{"formula": "LiCoF₄ (lithium cobalt fluoride)", "sg": "P2₁/c", "xc": "r²SCAN", "remark": "not the ground state", "V/N [Å³/atom]": 11, "experiment": "volume = 10.61 Å³/atom (diffraction)"}
{"formula": "intermetallic ThCoSn", "sg": "P6̄2m", "xc": "PET-OMat-S (machine-learned potential)", "V/N [Å³/atom]": 21}
{"formula": "FeGa3", "sg": "P42/mnm", "xc": "PBE", "V/N [Å³/atom]": 16, "experiment": "volume = 16.07 Å³/atom (diffraction)"}
{"formula": "3R-NbS2", "sg": "R3m", "xc": "r2SCAN+rVV10", "V/N [Å³/atom]": 20}